Computed values

At the MACE-MPA-0 (machine-learned potential) level, PdAuSn8 in C222 (remark: without LO-TO splitting) shows a maximum zone-center phonon frequency (no LO-TO splitting) of 138 cm⁻¹. At the PET-OMat-S (machine-learned potential) level, a nanosheet of Sn3Se4S2 (-2% in-plane uniaxial strain perpendicular to the shortest lattice vector) shows a total energy per atom referenced to zero strain of 2.919 meV/atom and a uniaxial stress (tension positive) of -1.163 N/m. According to DFT-PBEsol, rhombohedral Cr2Se3 in R-3 has a total magnetic moment per atom of 1.20 Bohr magnetons per atom. According to DFT-PBEsol, ordered Sn0.5Si0.5O2 in P2 ((100) plane strained biaxially by -0.8%) has a longest Si bond length in the first coordination shell of 1.661 Å and an out-of-plane strain normal to (100) of 0.524 %. At the DFT (r2SCAN) level, Ti4CN3 in Cmmm (-1% biaxial strain in the (001) plane) shows a lattice parameter a of 5.973 Å, a lattice constant b of 8.440 Å, a lattice parameter c of 3.027 Å, a crystal density of 5.343 g cm⁻³, a mean nearest-neighbor separation of 2.106 Å and a d_min(Ti–first shell) of 2.092 Å. At the PBE+D3(BJ) level, Mo2ReS6 in P3m1 shows a mean density of states in a window of roughly ±0.2 eV centred on EF of 0.385 states/eV per atom, a spin polarization near EF of 19.44 % and a largest on-site spin moment of 0.403 Bohr magnetons. At the DFT-PBE level, ordered BeTe0.25S1.75 in F-43m shows a calculated bandgap of 0.00 eV. According to DFT-PBE, HfSiO4 in F-43m ((001) plane strained biaxially by -1%) has a total energy per atom referenced to zero strain of 1.142 meV/atom and a mean in-plane stress (negative in compression) of -0.753 GPa. According to MACE-MPA-0 (machine-learned potential), PtNi3GeSi3 in Pm (uniaxially strained by +2.4% along [010], zero transverse strain) has a total energy per atom referenced to zero strain of 3.953 meV/atom and a σ (uniaxial, tension positive) of 3.872 GPa. According to PBE+D3+SOC, CuPt-ordered GaP0.5As0.5 in R3m (+1% uniaxial deformation along [11-20]) has a calculated bandgap of 0.63 eV. Measurements on unstrained GaP0.5As0.5 (alloy, F-43m) find a band gap of 2.0 eV (300 K). According to LDA (VWN), Nb2CuAl in Pmmm ((001) plane strained biaxially by +2%) has a calculated bandgap of 0.00 eV. At the DFT-PBEsol level, ZrTiSiGe in Pm (-1.6% uniaxial deformation along [010]) shows a lattice parameter a of 5.214 Å, a lattice constant b of 3.665 Å, a lattice parameter c of 13.71 Å, a crystal density of 6.081 g cm⁻³, a mean nearest-neighbor separation of 2.551 Å and a d_min(Ti–first shell) of 2.567 Å. According to DFT (LDA), Au has a crystal density of 19.61 g cm⁻³, a mean nearest-neighbor separation of 2.868 Å, a lattice parameter a of 4.056 Å and an average distance from the Au site to its 12 nearest neighbors of 2.868 Å. As measured, Au (Fm-3m) has a density of 19.302 g/cm³ (calculated from unit cell, X-ray) and a = 4.079 Å (298 K). At the GW (G0W0 from LDA) level, LiCl in P6_3mc shows a calculated bandgap of 8.88 eV. In the lab, LiCl (Fm-3m) shows a band gap of 9.4 eV. According to GFN1-xTB (tight binding), InGa3Al2As6 in P3m1 has a mean atomic volume of 23.5 Å³/atom. At the DFT-PBE level, ZnP2O6 in C2/c shows a d_min(P–first shell) of 1.493 Å and a longest P bond length in the first coordination shell of 1.616 Å. At the hybrid DFT (HSE06) level, TiGeSi2O8 in P3m1 shows a calculated bandgap of 6.17 eV. At the DFT-PBEsol level, TaGeSi in Fdd2 (+1% uniaxial deformation along [100]) shows a mean atomic volume of 15.3 Å³/atom. At the DFT-PBE level, Ta2N2PI in Pc shows a crystal density of 7.293 g cm⁻³, a mean nearest-neighbor separation of 2.247 Å, a lattice parameter a of 9.052 Å, a lattice constant b of 5.234 Å, a lattice parameter c of 5.267 Å and an interaxial angle β in the conventional cell of 91.82 deg. At the MACE-MPA-0 (machine-learned potential) level, PbRuO3 in I4/mcm shows a formation energy per atom of -1.08 eV/atom. At the optB88-vdW level, ordered RbCl0.6Br0.4 in Immm ((001) plane strained biaxially by +0.5%) shows an electron effective mass of 0.39 m_0. At the PBE+U level, Cs2GdAgCl6 in Fm-3m shows a mean atomic volume of 32.4 Å³/atom. According to PET-OMAD-S (machine-learned potential), TiSiC2 in P6_3mc has a bulk elastic modulus of 180 GPa. According to LAK, TiWSi4 in Amm2 (remark: doubtful: it includes the strain energy of another functional's geometry) has a formation energy per atom of -0.05 eV/atom.